Computed values

According to r²SCAN, Li2ZnO2 (space group F-43m) has an energy of formation of -1.82 eV/atom.
According to r2SCAN+U, ReTiSr2O6 (space group P4/mmm, tetragonal) has a net moment of 0.00 μB/atom.
According to r²SCAN, ReSiO4 (space group I4_1md, tetragonal) has an energy of formation of -2.07 eV/atom.
At the r²SCAN level, CoCe2BaS5 (space group I4/mcm, tetragonal) shows a volume of 23.4 Å³/atom. Experiment gives it a volume of 23.47 Å³/atom (diffraction).
According to PBE0, wurtzite LiF (space group P6_3mc, hexagonal) has a net moment of 0.00 μB/atom.
At the r2SCAN+rVV10 level, orthorhombic As shows a density of 5.28 g/cm³, an energy above competing phases of -2 meV/atom, a cohesive energy of 3.06 eV/atom and a states at Fermi level of 0.01 per eV per atom. Experiment gives it a density of 5.577 g/cm³ (arsenolamprite, X-ray density). Experiment gives As (R-3m) a cohesive energy of 285.3 kJ/mol (0 K).
According to r2SCAN+D4, O4N3H9S2 (space group P1) (no spin) has a computed least direct gap of 5.10 eV.
According to r²SCAN, Ga11Hg7Ge7P25 (space group P1, triclinic) has a computed band gap of 0.98 eV.